Compound; Symmetry; Case; Theory; Volume per atom [Å^3/atom]; experiment
As2S15; C2/c; -; r2SCAN+rVV10; 25.9; -
Rb3Al3TiO8; Pnma; -; r2SCAN+rVV10; 16.6; -
delta′-niobium(III) nitride; -; -; r2SCAN; 10.7; volume = 10.55 Å³/atom (diffraction)
BaCu2GeSe2S2; P3_121, trigonal; -; r2SCAN; 23.3; -
Lu7HfW11SbO48; P1, triclinic; -; r2SCAN; 12.8; -
TaVB2 (tantalum vanadium boride); Cmcm, orthorhombic; -; PBEsol; 10.0; -
Ca16PbSi7O32; Pm; -; PBE0; 14.1; -
BeZnSi2P4; I-4; -; r2SCAN+rVV10; 17.7; -
Ti3Mo3Te2Se5S5; Cm; -; r2SCAN; 22.4; -
BaZr4N6 (barium zirconium nitride); Cmcm, orthorhombic; -; r2SCAN; 13.9; -
CsLaPd4Si4 (cesium lanthanum palladium silicide); P4/mmm, tetragonal; -; r2SCAN; 22.1; -
Co2NiSi6; P-3m1; -; r2SCAN; 12.6; -
La4As3H3; I-43d, cubic; -; r2SCAN+rVV10; 20.0; -
AgBiF4 (silver bismuth fluoride); Cm, monoclinic; ISPIN = 1; r2SCAN0; 15.2; -
TaNbC2 (tantalum niobium carbide); P6_3/mmc, hexagonal; -; r2SCAN; 11.2; -
Hg8Cd7PdO16 (mercury cadmium palladium oxide); P2_1/c, monoclinic; ISPIN = 1; HSE06; 16.5; -
Li5In2SbTe2S6; P2, monoclinic; -; r2SCAN+rVV10; 24.2; -
Li4Sc3Zr7Ir8Cu3Sn6Sb4; Pm, monoclinic; -; r2SCAN; 18.5; -
Y3AgCu2Se6 (yttrium silver copper selenide); P31m, trigonal; -; r2SCAN; 24.1; -
MgTa2N4; Fd-3m; -; HSEsol; 11.9; -
YIrSi (yttrium iridium silicide); P2_13, cubic; -; r2SCAN; 20.0; -
PtBiSb; P213; -; r2SCAN+rVV10; 24.0; -
KPt6Si4 (potassium platinum silicide); P6/mmm, hexagonal; -; r2SCAN; 18.4; -
KHg4Ga5Se6S6; P1, triclinic; -; r2SCAN; 25.5; -
chalcopyrite AuInTe2; -; -; r2SCAN+rVV10; 32.9; -
HgZn7S8; P3m1; -; r2SCAN+rVV10; 20.1; -
Zr3Al2Si (zirconium aluminum silicide); Cmcm, orthorhombic; -; r2SCAN; 19.2; -
NiZn2; Pnma; -; r2SCAN; 12.3; -
Si11C13; P6_3cm, hexagonal; -; HSE06; 9.9; -
LiNiCuSi (lithium nickel copper silicide); F-43m, cubic; -; r2SCAN; 10.9; -
TaSbO4; Pna2_1, orthorhombic; -; r2SCAN; 13.6; TaSbO4 (Pnna): volume = 13.37 Å³/atom (diffraction)
AgNbO3 (silver metaniobate); P4mm, tetragonal; -; r2SCAN+rVV10; 12.4; AgNbO3 (Pbcm): volume = 12.15 Å³/atom (292 K, diffraction)